Calculated properties

Calculations on Pd₃W₃SiGe₂ (P6̄) with r2SCAN (remark: doubtful: it includes the strain energy of another functional's geometry) yield a formation energy of 0.0 eV atom⁻¹.
Calculations on MnGe (P2₁3) with MACE-MPA-0 (machine-learned potential) yield a formation energy of -0.2 eV atom⁻¹.
Calculations on wurtzite SiGe (P63mc) with PBE (remark: doubtful: it includes the strain energy of another functional's geometry) yield a formation energy of 0.0 eV atom⁻¹.
Calculations on Cu₃Ni₂ (Immm) with vdW-DF-C09 yield a formation energy of 0.0 eV atom⁻¹.
Calculations on Ge₄STe₂Se (Pm) with rVV10 yield a formation energy of -0.2 eV atom⁻¹.
Measurements on MnAs (P63/mmc) find a formation enthalpy of -14 kcal/mol (298 K). Calculations on MnAs (Pnma) with PBE (remark: doubtful: it includes the strain energy of another functional's geometry) yield a formation energy of -0.2 eV atom⁻¹.
Calculations on In2GaAl3N6 (Cm) with MACE-MPA-0 (machine-learned potential) yield a formation energy of -0.8 eV atom⁻¹.
Calculations on SnTiSr₂O₆ (P4/mmm) with PBE yield a formation energy of -2.7 eV atom⁻¹.
With RPBE, we obtain for PbGe₅ (P2₁) a formation energy of 0.2 eV atom⁻¹.
Calculations on InSb3Se2Te4 (Pm) with PET-OMat-S+D3(BJ) (machine-learned potential) yield a formation energy of -0.2 eV atom⁻¹.
With vdW-DF-cx, we obtain for a 2D sheet of orthorhombic SnS (Pnma) (1 layer) a formation energy of -0.5 eV atom⁻¹.
Experiment gives ZnSe (F-43m) a formation enthalpy of -163 kJ/mol (298 K). With PBE, we obtain for ZnSe (remark: doubtful: it includes the strain energy of another functional's geometry) a formation energy of -0.7 eV atom⁻¹.
With PET-OMat-S (machine-learned potential), we obtain for Ti4Fe8Sn3C (Pm-3m) a formation energy of 0.0 eV atom⁻¹.
In experiments on Li2Ca (P63/mmc), the formation enthalpy is -8.1 kJ/mol (by solution calorimetry). Calculations on C14 Laves phase Li₂Ca (P6₃/mmc) with PET-MAD-S 1.6 (machine-learned potential) yield a formation energy of 0.0 eV atom⁻¹.
Calculations on In₂AlY₃N₆ (P3m1) with SevenNet-0 (machine-learned potential) yield a formation energy of -0.9 eV atom⁻¹.
With PBE, we obtain for Ba₆N₂BiSb (P6̄m2) a formation energy of -0.9 eV atom⁻¹.